| Compound | Symmetry | Method | Result | measured |
|---|---|---|---|---|
| RbCuSe | P63/mmc, hexagonal | hybrid DFT (HSE06) | calculated Eg (direct) 1.23 eV; crystallographic density Dx 4.74 g/cc; signed distance to the hull of all other phases (positive above) 40 meV/atom | - |
| Mg2IrH4 | C2/m, monoclinic | isotropic Eliashberg theory in r2SCAN | superconducting Tc within the isotropic approximation to Eliashberg theory 4.1 K | - |
| YCd2AuSe4 | P-3m1 | DFT (r2SCAN) | high-frequency dielectric constant 5.99; lowest optical phonon frequency ω_opt(Γ) 16 cm-1; top of the phonon spectrum at Γ with the LO–TO correction applied 247 cm-1 | - |
| Zr4H15 | I-43d, cubic | DFT (r2SCAN) | calculated VBM–CBM gap 0.00 eV | - |
| germanium(II) chloride (GeCl2) | Pnma, orthorhombic | rev-vdW-DF2 | V/N 24.9 Å³ per atom | - |
| MgOsB4 | Cmmm | DFT (PBE) | ΔHf -0.14 eV/atom | - |
| NbRhB | Pnma, orthorhombic | r2SCAN, from the optical spectrum | Drude plasma energy ħω_p 4.13 eV | - |
| CuPSe3 | R-3, rhombohedral | DFT (PBEsol) | V/N 21.3 Å³ per atom | - |
| 1T-titanium(IV) selenide | P-3m1, trigonal | r2SCAN+rVV10 | V/N 22.1 Å³ per atom | volume = 21.60 Å³/atom (diffraction) |
| Zr5Bi3As | P63/mcm, hexagonal | a learned potential, quasi-harmonic to first order, on a structure that the potential relaxed and DFT didn't | coefficient of linear thermal expansion parallel to c at 300 K (machine learning force field) 15.5 ppm/°C | - |
| HgBe3Te4 | I-42m | DFT (r2SCAN) | high-frequency dielectric constant 8.16; lowest optical phonon frequency ω_opt(Γ) 55 cm-1; top of the phonon spectrum at Γ with the LO–TO correction applied 486 cm-1; Pekar factor 1/ε∞ − 1/ε_0 0.0314 | - |
| potassium hexaboride (KB6) | Pm-3m, cubic | PBEsol, Reuss's bound at 300 K | PBEsol-calculated K_Reuss at 300 K 132 GPa | - |